Calculated properties

compound  symmetry  system  theory  remark  electron affinity [eV]  experiment
WMoTe4  Pmma  sheet, 3 layers  DFT-HSE06  -  3.71  -
BaLi2GeS4(100) surface  I-42m  10.0 Å thin film  DFT-r2SCAN  -  3.65  -
corundum-type Ga2O3(0001) surface  -  4.5 Å thin film  HSE06@PBE  -  3.36  Ga2O3 (β): electron affinity 4 eV (bulk)
GaTe  -  sheet  DFT-PBE  -  3.87  -
HfSiC2  R3m  (11-20) surface, 8.2 Å film  HSE06@PBE  -  2.73  -
HfSSe  P2/m  sheet, 4 layers  HSE06@PBE  -  4.94  -
ScTaO4(010) surface  P-1  15.3 Å thin film  DFT-r2SCAN  -  0.84  -
SrI2(001) surface  Pnma  8.5 Å thin film  PBE0@PBE  -  3.39  -
NaCl  -  (110) slab, roughly 8 Å in thickness, outermost Na sites occupied by Li  PBE+rVV10L  -  2.43  -
ZrS2  P-3m1  2D sheet, 3 layers thick  DFT (LDA)  -  5.65  -
InGa2P3(100) surface  Imm2  7.9 Å thin film  DFT (LDA)  -  4.22  -
SrSiN2(010) surface  P2_1/c  3.6 Å thin film  DFT-PBEsol  -  1.72  -
AlN(11-20) surface  -  9.4 Å thin film  DFT-PBE  -  2.87  AlN (wurtzite, P63mc): electron affinity 1.9 eV (298 K)
MgZnO2  P3m1  (11-20) surface, 4.9 Å film  DFT-PBE  -  3.51  -
HfZrO4(010) surface  Pc  10.5 Å thin film  DFT-PBEsol  -  3.26  -
In2GaPAs2(11-20) surface  P3m1  8.3 Å thin film  DFT (LDA)  -  4.10  -
chalcopyrite MgSiP2  I-42d  (110) surface, 8.1 Å film  DFT-PBEsol  -  4.34  -
MgCd2ZnS2O2(110) surface  Amm2  3.5 Å thin film  DFT-PBE  -  3.51  -
tungstenite (WS2)  P6_3/mmc  2D sheet, 2 layers thick  HSE06@PBE  -  3.59  WS2 (R3m): electron affinity 3.62 eV (film, 1 layer, inverse photoemission with UPS)
CdZn2S3(100) surface  I-4m2  3.9 Å thin film  PBEsol+D3(BJ)  -  3.51  -
Sc2Ge2Se5  P-3m1  2D sheet, 2 layers thick  DFT-r2SCAN  -  4.89  -
MgSiO3  R3c  (11-20) surface, 7.3 Å film  DFT-PBE  -  3.15  -
NaCl-type BaTe(110) surface  -  14.8 Å thin film  DFT-PBEsol  -  2.71  BaTe (cubic, Fm-3m): electron affinity 1.43 eV (298 K)
BN  -  (10-10) slab, roughly 9 Å in thickness, outermost B sites occupied by In  BLYP  -  4.10  -
wurtzite MgO(11-20) surface  -  9.9 Å thin film  DFT-r2SCAN  -  2.17  MgO (rocksalt, Fm-3m): electron affinity 0.85 eV (300 K)
PbSb2O6  P-31m  (11-20) surface, 10.8 Å film  DFT-PBE  -  4.89  -
anatase TiO2(110) surface  I4_1/amd  8.0 Å thin film  DFT-PBE  -  4.33  TiO2 (anatase, I41/amd): electron affinity 3.9 eV
GeSe  -  sheet  DFT-PBE  -  3.39  -
Y2ScAlO6  -  (11-20) film, about 8 Å thick, with S for the outermost O  optB88-vdW  -  4.50  -
In2Al2S5O(100) surface  C2  13.6 Å thin film  DFT-PBEsol  -  4.75  -
WSSe  Pm  2D sheet, 2 layers thick  DFT-PBE  doubtful  3.69  -
SnPbGe2(11-20) surface  P3m1  8.9 Å thin film  PBE+D3(BJ)  -  4.25  -